Computed values

DFT-PBEsol gives MnGaGe (space group P4/nmm) (spin-unpolarized) an electronic density of states near the Fermi level (within about 0.4 eV) of 0.960 states/eV per atom and an energy difference ΔE with respect to the ferromagnetically initialised state of 155.2 meV per Mn atom. DFT-r2SCAN predicts that VRh (space group Cmmm) (-3% biaxial strain in the (001) plane) has a longest Rh bond length in the first coordination shell of 2.872 Å and a strain perpendicular to the (001) plane of 2.767 %. DFT-PBEsol gives dibismuth tritelluride (space group Fdd2) (-1% equibiaxial strain in (100)) a volume of 33.9 A^3/atom. When unstrained Bi2Te3 (R-3m) is measured, the volume is 33.87 Å³/atom (diffraction). r2SCAN+rVV10 gives S7O6F30 (space group R-3) a ρ_calc of 3.114 g cm⁻³, an average nearest-neighbour interatomic distance of 1.591 Å, a length of lattice vector a of 8.158 Å, a c of 24.71 Å and an average distance from the S site to its 6 nearest neighbors of 1.606 Å. DFT-PBEsol predicts that ordered InP0.5Sb0.5 (space group P-4m2) has a lowest optical phonon frequency at Γ (imaginary shown as negative) of 28.56 cm-1. r2SCAN+D3(BJ) predicts that BaIn2O4 (space group R-3m) ([1-100]–[11-20] shear strain: +5.4%) has an effective mass of electrons of 0.41 m_e. DFT-HSE06 predicts that SrScNi2Ga2 (space group P-3m1) has a volume of 19.4 A^3/atom. DFT (LDA) predicts that CuGeNS (space group R3m) has an E_f of 0.62 eV/atom. HISS gives Ta6O (space group C2/m) a volume of 16.3 A^3/atom. DFT-PBEsol gives K2Cu (space group P6/mmm) a volume of 34.4 A^3/atom. DFT-PBEsol gives 15R-SiC (space group R3m) (+0.75% shear strain between [11-20] and [1-100]) (remark: doubtful) an effective mass of electrons of 0.34 m_e. Measurements on unstrained SiC (15R, R3m) find an electron mass of 1 m_e. rVV10 gives C3H5NS2 (space group P-1) (at 6 GPa) a volume of 9.0 A^3/atom. When C3H5NS2 (P-1) at ambient pressure is measured, the volume is 11.34 Å³/atom (120 K, diffraction).